DFT results

We ran vdW-DF3-opt1 on trigonal Nb$_{2}$WSi$_{3}$C$_{6}$ in P3m1 (sheared by +6.75% between the [11$\bar{2}$0] and [0001] axes) (remark: doubtful: the average over energy may be far from the value at the Fermi level itself, and can even change the other way) and found that its N(E) within ~0.4 eV of E$_{F}$ is 0.381 states/eV per atom.
We ran DFT (r2SCAN) on trigonal In$_{4}$Al$_{2}$N$_{3}$As$_{3}$ in P3m1 and found that its N(E) within ~0.4 eV of E$_{F}$ is 0.100 states/eV per atom.
We ran LAK on trigonal Pd$_{7}$Ni$_{2}$Sn$_{2}$Sb in P$\bar{3}$m1 (12 GPa) and found that its N(E) within ~0.4 eV of E$_{F}$ is 0.436 states/eV per atom.
We ran DFT (PBEsol) on MnN in I4/mmm (-1% biaxial strain in the (001) plane) and found that its N(E) within ~0.4 eV of E$_{F}$ is 0.578 states/eV per atom, its max. atomic spin moment m$_{s}$ is 2.860 Bohr magnetons, its MAE per atom (> 0 for easy axis) is 0.078 meV atom⁻¹, its μ$_{orb}$ of the most magnetic element is -0.005 Bohr magnetons, its E(ε) − E(0) is 2.960 meV atom⁻¹ and its mean biaxial stress (tension positive) is -5.395 GPa. As measured, unstrained MnN (theta-MnN, tetragonally distorted NaCl type, I4/mmm) has an ordered moment of 3.3 μB (for Mn, 300 K, neutron powder diffraction).
We ran DFT (PBEsol) on orthorhombic ZrFeOs$_{2}$B$_{2}$ in Cmmm (120° spin spiral) and found that its N(E) within ~0.4 eV of E$_{F}$ is 0.753 states/eV per atom and its max. atomic spin moment m$_{s}$ is 1.061 Bohr magnetons.
We ran revTPSS on FeCo2Al3 in I4/mmm (remark: doubtful: the average over energy may be far from the value at the Fermi level itself, and can even change the other way) and found that its N(E) within ~0.4 eV of E$_{F}$ is 0.628 states/eV per atom.
We ran DFT (PBEsol) on rhombohedral Mg$_{2}$AgO$_{6}$I in R3 (ordered, space group R3, 62% unlike pairs) and found that its N(E) within ~0.4 eV of E$_{F}$ is 0.220 states/eV per atom and its E$_{rel}$ (reference: R3 ordering, 100% unlike pairs) is 81.61 meV atom⁻¹.
When trigonal In$_{2}$B$_{4}$PSb$_{5}$ in P3m1 is calculated with DFT (PBEsol), the N(E) within ~0.4 eV of E$_{F}$ is 0.338 states/eV per atom.
When trigonal Sn$_{5}$SSe$_{5}$Te$_{4}$ in P3m1 ((0001) biaxial strain, ε = -1%) is calculated with r2SCAN+D3(BJ), the N(E) within ~0.4 eV of E$_{F}$ is 0.250 states/eV per atom, the E(ε) − E(0) is 1.824 meV atom⁻¹ and the mean biaxial stress (tension positive) is -1.038 GPa.
We ran DFT (r2SCAN) on trigonal Li$_{9}$Mg$_{2}$CoO$_{3}$ in P$\bar{3}$m1 (remark: doubtful: the run may have ended in a false, metastable or unconverged electronic or spin state) and found that its N(E) within ~0.4 eV of E$_{F}$ is 0.357 states/eV per atom, its spin polarization ratio near the Fermi energy is -51.99 % and its max. atomic spin moment m$_{s}$ is 1.901 Bohr magnetons.
We ran r2SCAN+D3(BJ) on monoclinic ReMo$_{3}$SSe$_{7}$ in Pm and found that its N(E) within ~0.4 eV of E$_{F}$ is 0.229 states/eV per atom.
We ran TM on cubic Lu$_{3}$TiO in Pm$\bar{3}$m and found that its N(E) within ~0.4 eV of E$_{F}$ is 1.068 states/eV per atom, its spin polarization ratio near the Fermi energy is 2.39 % and its max. atomic spin moment m$_{s}$ is 0.966 Bohr magnetons.
We ran DFT-LDA on monoclinic ZrMo$_{2}$SnSe$_{8}$ in P2/m (4 GPa) and found that its N(E) within ~0.4 eV of E$_{F}$ is 0.435 states/eV per atom.
When anticotunnite Mg$_{2}$Ge ((001) in-plane biaxial strain of +1.6%, no out-of-plane cell relaxation) is calculated with AM05, the N(E) within ~0.4 eV of E$_{F}$ is 0.227 states/eV per atom.
We ran DFT (PBEsol) on tetragonal Sc$_{8}$TeO$_{3}$ in I4mm and found that its N(E) within ~0.4 eV of E$_{F}$ is 0.937 states/eV per atom.
We ran DFT (r2SCAN) on monoclinic Ta$_{2}$IrNi$_{8}$ in C2/m and found that its N(E) within ~0.4 eV of E$_{F}$ is 0.973 states/eV per atom.
We ran HISS on monoclinic Ta$_{4}$Rh$_{4}$As$_{3}$P in Pm and found that its N(E) within ~0.4 eV of E$_{F}$ is 0.379 states/eV per atom.
When cubic NaHg in Pm$\bar{3}$m (4 GPa) is calculated with DFT (r2SCAN), the N(E) within ~0.4 eV of E$_{F}$ is 0.366 states/eV per atom and the enthalpy difference with respect to the Pmma structure is 10.27 meV atom⁻¹.
When monoclinic Ti$_{6}$NbAl$_{5}$ in P2/m is calculated with WC, the N(E) within ~0.4 eV of E$_{F}$ is 0.846 states/eV per atom.
When gamma-Ti$_{3}$O$_{5}$ (sheared by +3% between the [010] and [100] axes) is calculated with DFT (PBEsol) (remark: doubtful: the average over energy may be far from the value at the Fermi level itself, and can even change the other way), the N(E) within ~0.4 eV of E$_{F}$ is 0.702 states/eV per atom.
When PdSn3 in Cmce is calculated with DFT (r2SCAN), the N(E) within ~0.4 eV of E$_{F}$ is 0.352 states/eV per atom.
When orthorhombic Ir$_{3}$Fe in Cmcm ((001) in-plane biaxial strain of +2%, no out-of-plane cell relaxation) is calculated with N12, the N(E) within ~0.4 eV of E$_{F}$ is 1.173 states/eV per atom and the max. atomic spin moment m$_{s}$ is 2.342 Bohr magnetons.
We ran DFT (r2SCAN) on rhombohedral Ca$_{3}$Ni$_{7}$SiGe in R$\bar{3}$m (ordered, space group R$\bar{3}$m, 100% unlike pairs) and found that its N(E) within ~0.4 eV of E$_{F}$ is 0.548 states/eV per atom and its ΔE relative to the R3m configuration is 0.064 meV atom⁻¹.
We ran DFT-LDA on monoclinic MnIrO$_{4}$ in P2$_{1}$ and found that its N(E) within ~0.4 eV of E$_{F}$ is 0.547 states/eV per atom, its spin polarization ratio near the Fermi energy is 19.34 % and its max. atomic spin moment m$_{s}$ is 2.626 Bohr magnetons.
When orthorhombic ZrCrSi$_{4}$C$_{6}$ in Pmm2 (-2% [001] uniaxial strain) is calculated with r2SCAN-L, the N(E) within ~0.4 eV of E$_{F}$ is 0.181 states/eV per atom, the spin polarization ratio near the Fermi energy is 37.30 % and the max. atomic spin moment m$_{s}$ is 1.894 Bohr magnetons.
We ran DFT (PBEsol) on orthorhombic Al$_{6}$W$_{5}$Ru in Immm and found that its N(E) within ~0.4 eV of E$_{F}$ is 0.696 states/eV per atom.
We ran HSEsol on monoclinic Nb$_{3}$W$_{6}$Mo$_{2}$ in C2/m (keeping the V$_{3}$W$_{6}$Mo$_{2}$ lattice) and found that its N(E) within ~0.4 eV of E$_{F}$ is 0.339 states/eV per atom.
When orthorhombic LuSe$_{5}$ in Cmcm is calculated with TASK, the N(E) within ~0.4 eV of E$_{F}$ is 0.440 states/eV per atom.
We ran DFT (r2SCAN) on orthorhombic Ti$_{2}$FeIr$_{2}$CuGa$_{2}$ in I222 and found that its N(E) within ~0.4 eV of E$_{F}$ is 0.310 states/eV per atom.
We ran DFT (PBEsol) on FeCoSi in Pnma (at 2.5 GPa) and found that its N(E) within ~0.4 eV of E$_{F}$ is 1.166 states/eV per atom, its spin polarization ratio near the Fermi energy is -14.90 % and its max. atomic spin moment m$_{s}$ is 0.518 Bohr magnetons.
When tetragonal ScAg$_{2}$O$_{4}$ in I4$_{1}$/a (+0.75% [001] uniaxial strain) is calculated with DFT-LDA (remark: doubtful: the average over energy may be far from the value at the Fermi level itself, and can even change the other way), the N(E) within ~0.4 eV of E$_{F}$ is 0.513 states/eV per atom.
We ran DFT (PBEsol) on InB5PSb5 in P3m1 and found that its N(E) within ~0.4 eV of E$_{F}$ is 0.235 states/eV per atom.